First-principles data

* hexagonal La3IrNi2Zn3 in P-62m, (10-10) facet, 12.3 Å film: r2SCAN electronic density of states near the Fermi level (within about 0.2 eV) 0.694 states/eV per atom
* tetragonal SrCuSF in P4/nmm, substitutional Br on the F site (Br_F), 1 in 8: r²SCAN+D3(BJ)-ATM calculated widest gap in the density of states around E_F 2.044 eV, calculated energy of the lowest unoccupied state relative to the highest occupied state 2.044 eV; vs observed: undoped SrCuSF (P4/nmm): band gap = 3.1 eV
* BaHfSe3 in Cmcm, (001) surface, 10.4 Å film: HISS+SOC calculated minimum direct band gap 2.405 eV
* monoclinic MgZn3Hf4N8 in C2: HSE06 photon energy at which the absorption coefficient reaches 10 μm⁻¹ 4.602 eV, 589 nm reflectivity 16.67 %, refractive index at 589 nm 2.380, Im(ñ) at 589 nm 0.000, refractive index at 193 nm 2.712, Im(ñ) at 193 nm 1.488
* NaLi2CrO4 in I-42m: PBEsol atomic volume 11.1 Å³/atom
* orthorhombic CsHO in Pnma, (110) facet, 9.2 Å film: r²SCAN+rVV10 ionization potential 3.98 eV
* tetragonal BaPt4Al4 in I4/m: PBEsol electronic density of states near the Fermi level (within about 0.2 eV) 0.375 states/eV per atom, Hill shear modulus 33.02 GPa, aggregate Young's modulus Y (VRH) 90.38 GPa, C11 146.2 GPa, C12 108.2 GPa, C13 71.79 GPa
* B1 yttrium(III) nitride, substitutional Ir on the Y site (Ir_Y), 1 in 16: MACE-MPA-0+D3(BJ) (machine-learned potential) substitutional energy 6.20 eV
* orthorhombic ScNiAlO4 in Imma, neutral Al vacancy (V_Al), 28-atom cell: HSE06 (remark: not the ground state; doubtful: the k-mesh, or the interpolation on it, may be too coarse) calculated energy of the lowest unoccupied state relative to the highest occupied state 0.196 eV
* Ba2Ag2AsSb in P-6m2, Te substituting for As, 1 in 4: AM05 (remark: doubtful: it includes the strain energy of another functional's geometry) substitutional energy -0.23 eV
* Hf2CuSi4 in Cmcm, (001) surface, 5.5 Å film: PBEsol surface formation energy 2.10 J/m²
* tetragonal Sc4O5 in I4/m, (001) facet, 4.3 Å film: PBEsol electronic density of states near the Fermi level (within about 0.2 eV) 0.579 states/eV per atom
* monoclinic HfTiGe2O8 in Pm, substitutional F on the O site (F_O) (site 7 of 8), 1 in 32: r²SCAN+rVV10 substitutional energy -0.01 eV
* β-copper(I) gallium oxide, substitutional S on the O site (S_O) (site 2 of 2), 1 in 16: SCAN+rVV10 (remark: doubtful: it includes the strain energy of another functional's geometry) substitutional energy 1.78 eV
* orthorhombic Sr2Au2Al in Fdd2, neutral interstitial O atom (O_i), 30-atom cell: SOGGA electronic density of states near the Fermi level (within about 0.4 eV) 0.509 states/eV per atom
* triclinic Hf2Pt4Se8TeS3 in P1: rev-vdW-DF2 crystallographic density D_x 8.092 g/cc, mean nearest-neighbour distance 2.509 Å, cell length a 7.023 Å, b-axis lattice constant 7.025 Å, lattice parameter c 9.423 Å, average nearest-neighbor distance around Te (CN = 3) 2.837 Å
* orthorhombic BaPbSn2O6 in Pmm2: MVS calculated widest gap in the density of states around E_F 1.990 eV, calculated energy of the lowest unoccupied state relative to the highest occupied state 1.990 eV
* MoN2 in P-6m2, Cr substituting for Mo, 1 in 12: HSE06 calculated widest gap in the density of states around E_F 1.042 eV, calculated energy of the lowest unoccupied state relative to the highest occupied state 1.042 eV
* tetragonal BaMgZnGa2 in I-4m2, (100) facet, 4.5 Å film: v2-sregTM calculated energy gap 0.00 eV
* Zr10Ga6C in P-31m, neutral Zr vacancy (site 2 of 3), 34-atom cell: r²SCAN+SOC electronic density of states near the Fermi level (within about 0.4 eV) 0.763 states/eV per atom
* CdSnS2 in P4/mmm, neutral H interstitial, 32-atom cell, from the pure elements: r²SCAN+D3(BJ) ΔE_f 1.18 eV
* monoclinic Pb5Sn2Se2Te5 in Cm, substitutional Ga on the Sn site (Ga_Sn) (next to 3 Se and 3 Te), 1 in 6: revTPSS (remark: doubtful: it includes the strain energy of another functional's geometry) substitutional energy 0.77 eV
* W in Pm-3n, Mo substituting for W (12-fold site), 1 in 32: r2SCAN cell length a 5.053 Å, average distance from the dopant site to its 12 nearest neighbors 2.825 Å, relative change in volume per atom -0.052 %
* theta-Al2O3 in C2/m, Mo substituting for Al (6-fold site), 1 in 12: PBEsol substitutional energy 5.12 eV